First-principles data

Ba4PbSe5 [I4] by r²SCAN+rVV10 => electron effective mass 0.46 m_e
AlGaMgTe₄ [No. 82] by r²SCAN+rVV10 => nearest neighbours (Al–Te) 2.63 Å, nearest neighbours (Ga–Te) 2.64 Å, nearest neighbours (Mg–Te) 2.79 Å
Ga₂In₂La₃ [No. 12] by DFT (r2SCAN) => volume 28.9 Å³/atom
Sn₂ZnZr₈ [No. 12] by DFT (r2SCAN) => states at Fermi level with spin-orbit coupling 1.12 per eV per atom
Ag₃SrBa₂ [No. 123] by DFT (r2SCAN) => mean Bader basin volume (Ba) 30.2 Å³, mean Bader basin volume (Sr) 21.4 Å³, mean Bader basin volume (Ag) 37.7 Å³
SrLaCuS3 [Cmcm] by DFT (r2SCAN) => hole mass (along a) 1.4 m_e, hole mass (along b) 2.3 m_e, hole mass (along c) 3.2 m_e
Y2AgAu3Ga4 [P-4m2] by DFT (r2SCAN) => mean Bader basin volume (Y) 16.8 Å³, mean Bader basin volume (Ag) 20.1 Å³, mean Bader basin volume (Au) 25.9 Å³, mean Bader basin volume (Ga) 16.0 Å³
PdS₂ [No. 12] by r²SCAN+rVV10 => shear modulus 18.7 GPa, Young's modulus 49.5 GPa, Poisson ratio 0.33, density 5.02 g/cm³, hydrostatic bulk modulus 34.1 GPa, universal anisotropy index 11 [measured: PdS2 (Pbca): density = 4.75 g/cm³]
AlCaGe [No. 187] by DFT (r2SCAN) => interband ε2 (0.5 eV) 0.00, interband ε2 (0.75 eV) 0.01, interband ε2 (1 eV) 6.8, interband ε2 (1.25 eV) 21, interband ε2 (1.5 eV) 9.3, interband ε2 (2 eV) 7.2
Ga₂ZnAg [No. 15] by DFT (r2SCAN) => field gradient Vzz (Ga) -8.39 ×10²¹ V/m², field gradient's asymmetry (Ga) 0.35, quadrupole coupling size (Ga) 34.7 MHz, highest NQR line (Ga) 17.7 MHz
Hf₃N₄ [No. 62] by hybrid DFT (HSE06) => calculated least direct gap 1.93 eV, calculated band gap with spin-orbit coupling 1.92 eV, calculated least direct gap with spin-orbit coupling 1.92 eV [measured: Hf3N4 (I-43d): band gap = 1.8 eV (at an unstated temperature, by x-ray absorption and emission); Hf3N4 (cubic (c-Hf3N4), I-43d): band gap = 1.8 eV]
CdK₂I₂Br₂ [No. 40] by r²SCAN+rVV10 => field gradient Vzz (Cd) 1.03 ×10²¹ V/m², field gradient's asymmetry (Cd) 0.72, field gradient Vzz (I) 31.8 ×10²¹ V/m², field gradient's asymmetry (I) 0.18, quadrupole coupling size (I) 529 MHz, highest NQR line (I) 158 MHz
Fr₄BrCl₃ [No. 65] by r²SCAN+rVV10 => electron effective mass 0.36 m_e
Rh₂BiBa₃O₉ [No. 164] by DFT (r2SCAN) => Curie temperature 266 K, mean field temperature 613 K, Curie Weiss temperature 613 K, magnon bandwidth 515 meV
ScVF6 [Fm-3m] by r²SCAN+U => gap slope with pressure -10.6 meV/GPa, calculated gap slope with log volume 1.12 eV, calculated least direct gap slope with log volume 0.72 eV, log moment slope with log volume 0.07, hydrostatic bulk modulus 106 GPa
In₂Ti₆S [No. 189] by DFT (r2SCAN) => nearest neighbours (Ti–S) 2.44 Å, nearest neighbours (Ti–In) 2.87 Å
NH4RbSO4 [Pnma] by DFT (r2SCAN) => distance to the next valence band 0.00 eV
RhTa₆Ti [No. 38] by DFT (r2SCAN) => elastic constant (C44) 65.1 GPa, elastic constant (C55) 82.8 GPa, elastic constant (C66) 79.7 GPa
FrMn(HSO4)(SO4)·2H2O [P1] by r²SCAN+U => field gradient Vzz (Fr) 13.3 ×10²¹ V/m², field gradient's asymmetry (Fr) 0.96, field gradient Vzz (Mn) 1.24 ×10²¹ V/m², field gradient's asymmetry (Mn) 0.47, quadrupole coupling size (Mn) 9.91 MHz, highest NQR line (Mn) 2.86 MHz
Y4RuAu [C2/c] by DFT (r2SCAN) => mean Bader basin volume (Y) 20.5 Å³, mean Bader basin volume (Ru) 32.2 Å³, mean Bader basin volume (Au) 42.5 Å³
PuSrGe [No. 129] by DFT (r2SCAN) => resistivity times mean free path along worst axis 85.5 ×10⁻¹⁶ Ω m², spin polarisation of current 100 %
RbTlSO4 [Cmcm] by DFT (r2SCAN) => r2SCAN gap without the coupling 3.87 eV
ZnFe₃Ti₂ [No. 194] by DFT (r2SCAN) => states at the Fermi level 0.72 per eV per atom
AlPdLaN [No. 129] by DFT (r2SCAN) => field gradient Vzz (La) -7.33 ×10²¹ V/m², field gradient's asymmetry (La) 0.00, quadrupole coupling size (La) 36.5 MHz, highest NQR line (La) 7.82 MHz, field gradient Vzz (Al) -3.91 ×10²¹ V/m², field gradient's asymmetry (Al) 0.00
Rh2IrCu [P4/mmm] by DFT (r2SCAN) => unscreened plasma energy of free electrons 6.43 eV, least unscreened plasma energy over polarisations 5.64 eV, lowest plasmon 21.81 eV, plasmonic quality −ε1/ε2 at 633 nm 0.87, sunlight absorbed by an opaque piece 21 %, daylight through a 10 nm film 12 %
C₁₅H₂₄CrN₃ [No. 146] by r²SCAN+rVV10 => elastic constant (C15) -1.1 GPa
Ga₃Zn₈Ca₃ [No. 71] by DFT (r2SCAN) => volume 18.4 Å³/atom
Be₂K₂Rb₄O₅ [No. 12] by hybrid DFT (HSE06) => calculated band gap 3.65 eV
Co2SeS3 [P-3m1] by r²SCAN+rVV10 => colour CIELAB (L*) 75, colour CIELAB (a*) 0.00, colour CIELAB (b*) 1, colour CIELAB (C*) 1
Cu₄Ni₄Ca₃ [No. 217] by DFT (r2SCAN) => plasma frequency 1.27 eV, rms Fermi velocity 2.66 ×10⁵ m/s, resistivity times mean free path 83.2 ×10⁻¹⁶ Ω m²
Y₂LiNaCl₈ [No. 65] by r²SCAN+rVV10 => quadrupole coupling size (Li) 0.087 MHz, highest NQR line (Li) 0.044 MHz, field gradient Vzz (Y) -6.38 ×10²¹ V/m², field gradient's asymmetry (Y) 0.69
CH₅PO₃N₂ [No. 2] by hybrid DFT (HSE06) => calculated least direct gap 5.78 eV, calculated band gap with spin-orbit coupling 5.78 eV